We ran DFT-PBE on the (11-20) surface of MnCoPb [P63/mmc] (9.0 Å film) and found that its mean distance to the nearest neighbour is 2.568 Å, its distance between the film's outermost nuclei is 8.521 Å and its shortest distance between two atoms is 2.513 Å.

We ran PBE+D3(BJ) on ordered GaTe0.5Se0.5 [P3m1] and found that its mean electron mass is 0.09 m_e.

We ran revPBE on δ-NTi(001) (8.5 Å thin film) and found that its density of states within about 0.2 eV of the Fermi level is 0.530 states/eV per atom.

When AgAl3(111) [Pm-3m] (9.4 Å thin film) is calculated with RPBE+D3, the calculated band gap is 0.00 eV.

We ran DFT-PBE on CsCl-type RuSi [Pm-3m] and found that its density of states within about 0.2 eV of the Fermi level is 0.118 states/eV per atom.

When BaNaP [P-62m] is calculated with DFT-r2SCAN, the calculated band gap is 1.26 eV.

When 4H-SZn [P63mc] (with +2.4% equibiaxial strain applied parallel to (0001)) is calculated with HSEsol, the calculated widest gap near the Fermi level is 2.898 eV and the calculated gap between filled and empty levels is 2.898 eV. In the lab, unstrained SZn (4H, P63mc) shows a band gap of 3.85 eV.

We ran DFT (LDA) on a (001) thin film of Ba2IrO4 (around 13 Å in thickness, indices relative to the ordered structure's axes) and found that its density of states within about 0.2 eV of the Fermi level is 0.493 states/eV per atom.

When ordered RhGe0.5Si0.5 [Pmn21] is calculated with DFT-PBE, the lattice constant a is 3.200 Å, the lattice constant b is 5.684 Å, the lattice constant c is 6.487 Å, the density is 8.627 g/cm³, the mean distance to the nearest neighbour is 2.463 Å and the shortest distance between two atoms is 2.440 Å.

When Se-site Sb in ordered MgS0.5Se0.5 [P-4m2] (substituted fraction x = 1/8) is calculated with DFT-PBE, the net spin moment of the cell is 0.999 μB and the largest spin moment on one atom is 0.255 μB.

We ran DFT-r2SCAN on a neutral lattice vacancy (7-fold site) in α-B (pure-element reservoirs, 48-atom supercell) and found that its defect formation energy is 3.27 eV.

When a neutral Se-on-Sb antisite (3-fold site) in a sheet of Bi2Sb2Se3Te3 (20-atom cell) is calculated with DFT (LDA) (remark: doubtful), the work function is 5.29 eV.

We ran DFT-PBEsol on Zn-site Au in As2K4Zn [R-3m] (substituted fraction x = 1/4) and found that its net spin moment of the cell is 1 μB and its largest spin moment on one atom is 0.114 μB.

When an isolated sheet of r-BN [R3m] (5-layer stack) is calculated with PBE0@PBE (remark: doubtful), the electron affinity is 0.53 eV. As measured, BN (cubic, F-43m) has an electron affinity of -0.3 eV.

We ran DFT-PBEsol on ordered Al0.5In1.5S3 [R3] and found that its volume is 20.6 Å³/atom.

When an isolated sheet of PtS4Se2Zr2 is calculated with HSE06@PBE, the ionization energy is 6.52 eV.

When an isolated sheet of Br2Pb [Cmce] (2-layer stack) is calculated with LAK, the electron affinity is 4.03 eV.

We ran PW91 on Al-site Ge in 3C-AlN (dopant: Ge, 6.25%) and found that its calculated widest gap near the Fermi level is 3.326 eV and its calculated gap between filled and empty levels is 0.000 eV. As measured, undoped AlN (zinc blende, F-43m) has a band gap of 5.34 eV (indirect).

When Mo2TaW2 [I4/mmm] is calculated with SevenNet-0 (machine-learned potential), the energy of formation is -0.13 eV/atom.

We ran SCAN on a neutral Ge vacancy (site 2 of 2) in Zr3Ge3N8 [C2] (28-atom cell) and found that its calculated widest gap near the Fermi level is 1.054 eV and its calculated gap between filled and empty levels is 0.538 eV.

When delta′-NTi2(001) (6.7 Å thin film) is calculated with DFT-PBE, the work function is 3.53 eV.

When Ti-site Ga in a sheet of ordered Zr0.5Ti0.5PCl (substituted fraction x = 1/6) is calculated with DFT-r2SCAN, the substitution energy is 2.23 eV.

We ran PBE+D3(BJ) on ZnTe [F-43m] and found that its calculated band gap is 1.29 eV. Experimentally, it has a band gap of 2.26 eV.

We ran DFT-PBE on CGe2Pb2Sn(100) [I-4m2] (4.2 Å thin film) (remark: doubtful: it includes the strain energy of another functional's geometry) and found that its surface energy is 0.43 J/m2.